{"compound": "BaSn", "space_group": "P63/mmc", "method": "vdW-DF-C09", "volume per atom [Å³/atom]": 42, "experiment": "BaSn (Cmcm): volume = 38.53 Å³/atom (diffraction)"}
{"compound": "GeLi8O8Sn", "space_group": "No. 38", "method": "rigid-ion Morse (force field)", "volume per atom [Å³/atom]": 10}
{"compound": "Ta6W", "space_group": "No. 12", "system": "+1.5% biaxial strain parallel to (010)", "method": "EAM (force field)", "volume per atom [Å³/atom]": 18}
{"compound": "silicon dioxide", "space_group": "No. 182", "method": "non-SCC DFTB (tight binding)", "volume per atom [Å³/atom]": 15, "experiment": "SiO2 (P3221): volume = 12.56 Å³/atom (diffraction)"}
{"compound": "trippkeite copper(II) metaarsenite", "system": "+0.75% biaxial strain parallel to (110)", "method": "PET-OMat-S+D3(BJ) (machine-learned potential)", "volume per atom [Å³/atom]": 15, "experiment": "unstrained CuAs2O4 (P42/mbc): volume = 14.69 Å³/atom (diffraction)"}
{"compound": "magnesium boron nitride", "space_group": "No. 123", "method": "SOGGA11", "volume per atom [Å³/atom]": 11, "experiment": "Mg3BN3 (P63/mmc): volume = 12.46 Å³/atom (diffraction)"}
{"compound": "GeSn3Te4", "space_group": "No. 69", "method": "PET-OMat-S (machine-learned potential)", "volume per atom [Å³/atom]": 31}
{"compound": "MoO12W3", "space_group": "No. 25", "system": "+0.5% biaxial strain parallel to (010)", "method": "DFT (r2SCAN)", "volume per atom [Å³/atom]": 14}
{"compound": "AsGa5N2P2", "space_group": "No. 22", "method": "PET-OMat-S+D3(BJ) (machine-learned potential)", "volume per atom [Å³/atom]": 17}
{"compound": "Cd4S3Te3Zn2", "space_group": "No. 8", "system": "-0.5% biaxial strain parallel to (001)", "method": "PET-OMat-S (machine-learned potential)", "volume per atom [Å³/atom]": 28}
{"compound": "triiron boride", "space_group": "No. 62", "system": "+1% biaxial strain parallel to (010)", "method": "DFT (r2SCAN)", "remark": "doubtful", "volume per atom [Å³/atom]": 10}
{"compound": "BeMnTe2", "space_group": "No. 122", "method": "DFT (PBEsol)", "remark": "not the ground state", "volume per atom [Å³/atom]": 26}
{"compound": "Al5As4In2Sb3", "space_group": "No. 160", "method": "DFT (r2SCAN)", "volume per atom [Å³/atom]": 27}
{"compound": "C3GePb8", "space_group": "No. 156", "system": "+1% biaxial strain parallel to (0001)", "method": "r2SCAN+rVV10", "volume per atom [Å³/atom]": 26}
{"compound": "Al3Pd2Y", "space_group": "No. 191", "method": "r2SCAN+D3(BJ)", "volume per atom [Å³/atom]": 17}
{"compound": "LiTe2V", "space_group": "No. 164", "method": "DFT (r2SCAN)", "volume per atom [Å³/atom]": 22}
{"compound": "N6SiW5", "space_group": "No. 156", "method": "DFT (r2SCAN)", "volume per atom [Å³/atom]": 11}
{"compound": "MoTa3W2", "space_group": "No. 65", "system": "-1% biaxial strain parallel to (100)", "method": "EAM (force field)", "volume per atom [Å³/atom]": 17}
{"compound": "GeOTi3", "space_group": "No. 63", "method": "DFT (PBEsol)", "volume per atom [Å³/atom]": 13}
{"compound": "Cu4Ga", "space_group": "I-42m", "method": "PET-OMat-S (machine-learned potential)", "volume per atom [Å³/atom]": 14}
{"compound": "ClSY", "space_group": "No. 59", "method": "r2SCAN+D3(BJ)", "volume per atom [Å³/atom]": 26}
{"compound": "LaNi7O12", "space_group": "No. 204", "system": "under an applied pressure of 6 GPa", "method": "DFT (PBEsol)", "remark": "doubtful", "volume per atom [Å³/atom]": 9}
{"compound": "Pd3Si4Y2Zn", "space_group": "No. 115", "method": "hybrid DFT (HSE06)", "volume per atom [Å³/atom]": 17}
{"compound": "B2GeMgN4", "space_group": "No. 121", "method": "DFT (PBEsol)", "volume per atom [Å³/atom]": 8}